First-principles data

1. tetragonal Pt₅PbGe (space group P4/mmm): r2SCAN+SOC density of states N(E) averaged over approximately EF ± 0.2 eV 0.143 states/eV per atom
2. orthorhombic FeMoO₄ (space group Cmcm): HSE largest local spin magnetic moment μ_spin 3.659 Bohr magnetons
3. NbPt2Ni (space group I4/mmm): HSE formation enthalpy -0.69 eV/atom
4. scheelite SrWO₄: HSE cell length a 5.457 angstrom, c-axis length 12.01 angstrom, ρ_calc 6.231 g/cc, mean NN distance 1.920 angstrom, shortest bond length from O to its first coordination sphere 1.785 angstrom, longest O–X distance (X = first-shell neighbor) 1.785 angstrom [experiment: a = 5.417, c = 11.951 Å (scheelite), density 6.354 g/cm³ (scheelite)]
5. monoclinic Si₂GeC₃ (space group Cm), Cm atomic arrangement with 33% mixed pairs: GAM (remark: doubtful: it includes the strain energy of another functional's geometry) formation enthalpy 0.12 eV/atom
6. tetragonal FePt₆Pd (space group I4/mmm): GGA-PBEsol ρ_calc 18.96 g/cc, mean NN distance 2.742 angstrom, cell length a 5.488 angstrom, c-axis length 7.749 angstrom, Pd-site bond length averaged over the 12 nearest neighbours 2.743 angstrom
7. tetragonal TaZr₄W₅ (space group P4/mmm): r²SCAN average volume per atom 18.3 Å3/atom
8. tetragonal Sr₂IrH₅ (space group I4mm): GGA-PBEsol calculated electronic band gap 0.57 eV
9. PbS2 (space group P4/nmm), on the lattice of NpS2: GGA-PBEsol lowest optical phonon frequency at Γ (imaginary shown as negative) -30.60 cm^-1
10. tetragonal Ti₂TaFe (space group I4/mmm): PET-OMat-S (machine-learned potential) (remark: without LO-TO splitting) highest optical phonon frequency at Γ 274 cm^-1
11. rhombohedral MgPb₃S₃Se (space group R3m): PET-MAD-S 1.6 (machine-learned potential) formation enthalpy -0.90 eV/atom
12. rhombohedral Ba₂LaBiO₆ (space group R3̄): r²SCAN formation enthalpy -2.65 eV/atom
13. tetragonal CrNbF₆ (space group P4/mmm), FM spin arrangement: mBEEF average volume per atom 15.9 Å3/atom [experiment: CrNbF6 (I4/mmm): volume 16.22 Å³/atom (293 K, diffraction)]
14. baddeleyite-type TaNO, under +2.25% shear between [001] and [010]: r2SCAN+rVV10 calculated electronic band gap 2.33 eV [experiment: unstrained TaNO (P21/c): band gap 2.5 eV]
15. cubic Ta₁₂SnRh₃ (space group Fm3̄): GGA-PBEsol formation enthalpy -0.23 eV/atom
16. RuAuF6 (space group P-31c): r2SCANh calculated electronic band gap 0.81 eV
17. cubic RbSrRhF₆ (space group F4̄3m): GGA-PBEsol (remark: without LO-TO splitting) highest optical phonon frequency at Γ 555 cm^-1
18. tetragonal Fe₂Ru₉Cu (space group P4/mmm), -1.5% (001) biaxial strain: r²SCAN (remark: doubtful) magnetic moment per atom 0.04 μB/atom
19. WOCl2 (space group C2/m), at 6 GPa: r2SCAN+rVV10 calculated electronic band gap 0.00 eV
20. trigonal ZnSnCl₆ (space group P3): HSE E − E(R3̄ ordering) 2.905 meV/atom
21. tetragonal Sr₂NiSO₆ (space group I4/m): SevenNet-0+D3(BJ) (machine-learned potential) (remark: doubtful; without LO-TO splitting) highest optical phonon frequency at Γ 754 cm^-1
22. tetragonal CdGa₂PbAs₄ (space group I4̄2m): PET-OMat-S+D3(BJ) (machine-learned potential) formation enthalpy -0.07 eV/atom
23. tetragonal Ba₂GaNbO₆ (space group P4/mmm), under uniaxial strain of -1.6% in the [100] direction: r2SCAN+D3(BJ)-ATM effective mass of electrons 0.45 m0
24. monoclinic Fe₂Pt₃Pd₇ (space group C2/m), under +5.4% shear between [010] and [100]: mTASK magnetic moment per atom 0.83 μB/atom